{"compound": "B₇P₃As₂Sb₂", "space_group": "R3m", "method": "GFN1-xTB (tight binding)", "conduction-band effective mass [m₀]": 0.42}
{"compound": "stannite-type Cu₂ZnGeSe₄", "system": "+1.5% equibiaxial strain in (110)", "method": "PBE0-1/3", "E_strain [meV per atom]": 3.785, "mean in-plane stress σ∥ (positive = tensile) [GPa]": 1.814}
{"compound": "SrO₂", "space_group": "I4/mmm", "system": "under 6 GPa", "method": "GGA-PBEsol", "volume [Å³ per atom]": 12.9, "experimental value": "SrO2 (I4/mmm) at ambient pressure: volume 13.76 Å³/atom (diffraction)"}
{"compound": "Ti4Co3", "space_group": "R-3", "method": "PET-OMat-S (machine-learned potential)", "formation energy per atom [eV/atom]": -0.32}
{"compound": "Ta₅Pt", "space_group": "C2/m", "method": "HSE", "formation energy per atom [eV/atom]": -0.34}
{"compound": "La₂CrCo₃P₄", "space_group": "P-4m2", "method": "r²SCAN", "remark": "doubtful", "volume [Å³ per atom]": 15.7}
{"compound": "C6H14CuN4O12", "space_group": "P-1", "method": "HSE06+D3(BJ)", "calculated bandgap energy [eV]": 4.26}
{"compound": "HfTiS3Se", "space_group": "Pm", "method": "DFT-LDA", "density of states within about 0.2 eV of the Fermi energy [states/eV per atom]": 0.089}